Computed values

VReF6 in P4/m
functional: r2SCAN+U
formation energy: -2.54 eV per atom

Mo2ClF5 in I-4m2
functional: r2SCAN+U
formation energy: -2.50 eV per atom

NbO2F in Amm2
functional: r2SCAN+rVV10
calculated least direct gap: 3.39 eV
measured: NbO2F (alloy, Pm-3m): band gap = 3.2 eV

Ba2Ca5LaRu in Cmcm
functional: r2SCAN
formation energy: -0.06 eV per atom

RbAgBr2 in R-3m, nonmagnetic calculation
functional: r2SCAN+rVV10
formation energy: -1.04 eV per atom

Cs3VCl2F4 in P4/mmm
functional: r2SCAN+U
formation energy: -2.82 eV per atom

MgB2C4 in Cmcm
functional: r2SCAN
volume: 6.8 Å³ per atom

Cs2MgRu(CN)6 in Fm-3m
functional: r2SCAN
electronic permittivity: 2.85

LiFeO2 in Pna2_1
functional: r2SCAN
largest atomic moment: 3.54 μB
magnetisation: 0.00 T
lead of parallel spins over the best other order: -374 meV per magnetic atom
measured: LiFeO2 (tetragonal, I41/amd): ordered moment = 4.5 μB (for Fe, 77 K)

Sr4Al6O12S in I-43m
functional: r2SCAN
volume: 17.3 Å³ per atom

VMoF6 in P312
functional: r2SCAN+U
density: 4.34 g/cm³

KTiCl2F2 in Cmmm
functional: r2SCAN+U
magnetic moment: 0.00 μB per atom